PET-OMat-S (machine-learned potential) gives Au<sub>3</sub>Sn<sub>6</sub>BiSb<sub>2</sub> (C2/m, No. 12) (-1.5% axial strain in the [001] direction) a strain energy of 1.129 meV atom⁻¹ and a σ<sub>uniaxial</sub> (tensile > 0) of -0.852 GPa.

BEEF-vdW predicts that ordered MgTaI<sub>0.5</sub>Br<sub>3.5</sub> (Cm, No. 8) has a V/N of 29.2 A^3/atom.

DFT (r2SCAN) gives Pt3SeS3Te2 (P3m1) (+2.4% biaxial strain in the (0001) plane) a mean density of states in a window of roughly ±0.2 eV centred on E<sub>F</sub> of 0.382 states/eV per atom.

DFT (PBEsol) gives Ag<sub>2</sub>SnSeTe<sub>2</sub> (Cmc2<sub>1</sub>, No. 36) a V/N of 30.5 A^3/atom.

GAM gives CaCoRuGe<sub>2</sub> (I-4m2, No. 119) a mean density of states in a window of roughly ±0.2 eV centred on E<sub>F</sub> of 0.596 states/eV per atom.

hybrid DFT (HSE06) predicts that Sr<sub>2</sub>AlO<sub>3</sub>H (I4mm, No. 107) ((110) biaxial strain, ε<sub>∥</sub> = +3%, ε<sub>⊥</sub> = 0) has a calculated minimum direct energy gap of 5.734 eV.

MACE-MPA-0 (machine-learned potential) gives RhNiCu (P3m1, No. 156) (remark: without LO-TO splitting) an ω<sub>max</sub>(Γ) of 236 cm⁻¹.

hybrid DFT (HSE06) predicts that Cu2Sb-type MnAlGe (P4/nmm) (-1% biaxial strain in the (110) plane) (remark: doubtful) has a V/N of 16.3 A^3/atom. Experimentally, unstrained MnAlGe (P4/nmm) has a volume of 15.15 Å³/atom (diffraction).

GAM predicts that ordered Mg<sub>0.2</sub>Hg<sub>0.8</sub>Se<sub>0.4</sub>Te<sub>0.6</sub> (R3m, No. 160) (remark: without LO-TO splitting) has an ω<sub>max</sub>(Γ) of 233 cm⁻¹.

DFT (PBEsol) gives cadmium metastannate (P2<sub>1</sub>/m, No. 11) (under uniaxial strain of -2.25% in the [010] direction, other dimensions fixed) a strain energy of 4.910 meV atom⁻¹ and a σ<sub>uniaxial</sub> (tensile > 0) of -4.750 GPa.

DFT (r2SCAN) predicts that Zr<sub>3</sub>NbPd<sub>2</sub> (P4/mmm, No. 123) has a product of resistivity and electron mean free path along the c direction of 11.53 10⁻¹⁶ Ω m².

DFT (PBEsol) gives InAl2P3 (I-4m2) a calculated bandgap of 1.46 eV.

DFT (PBEsol) gives Ta<sub>3</sub>Nb<sub>3</sub>As<sub>3</sub>Sb<sub>2</sub>P (C2, No. 5) (remark: without LO-TO splitting) an ω<sub>max</sub>(Γ) of 360 cm⁻¹.

revPBE0 predicts that ordered In<sub>0.75</sub>Al<sub>0.25</sub>As (Amm2, No. 38) has a calculated bandgap of 1.59 eV.

hybrid DFT (HSE06) gives indium oxide (P6<sub>3</sub>/mmc, No. 194) a calculated bandgap of 2.19 eV. In the lab, In2O3 (bixbyite) shows a band gap of 2.7 eV (approximate, at zone centre, ARPES).

B3LYP gives ordered Ga<sub>0.6</sub>Al<sub>0.4</sub>P<sub>0.4</sub>Sb<sub>0.6</sub> (R3m, No. 160) a calculated bandgap of 1.00 eV.

hybrid DFT (HSE06) gives Ti<sub>4</sub>PtZn (P4/mmm, No. 123) a calculated bandgap of 0.00 eV.

DFT (PBEsol) gives AlNiCu (Imma, No. 74) a lowest q = 0 optical phonon frequency ν<sub>opt</sub> (minus sign if imaginary) of -57.90 cm⁻¹.

DFT (r2SCAN) gives CsYCdBr<sub>6</sub> (P312, No. 149) (remark: doubtful) a m<sub>h</sub>* (harmonic average over directions) of 4.113 m_e.

MACE-MPA-0 (machine-learned potential) predicts that TiMnRhPb (F-43m, No. 216) has a ΔH<sub>f</sub> of -0.12 eV per atom.

hybrid DFT (HSE06) gives KLiZrF<sub>6</sub> (P312, No. 149) a lowest q = 0 optical phonon frequency ν<sub>opt</sub> (minus sign if imaginary) of 83.50 cm⁻¹.

hybrid DFT (HSE06) gives Ru<sub>3</sub>Al<sub>5</sub> (P2/m, No. 10) a lowest q = 0 optical phonon frequency ν<sub>opt</sub> (minus sign if imaginary) of 69.59 cm⁻¹.

optB88-vdW gives ordered Mg<sub>0.8</sub>Zn<sub>0.2</sub>S<sub>0.4</sub>Te<sub>0.6</sub> (Imm2, No. 44) (remark: doubtful: it includes the strain energy of another functional's geometry) a ΔH<sub>f</sub> of -1.08 eV per atom.

hybrid DFT (HSE06) gives ScZrN (P-6m2) a calculated bandgap of 0.00 eV.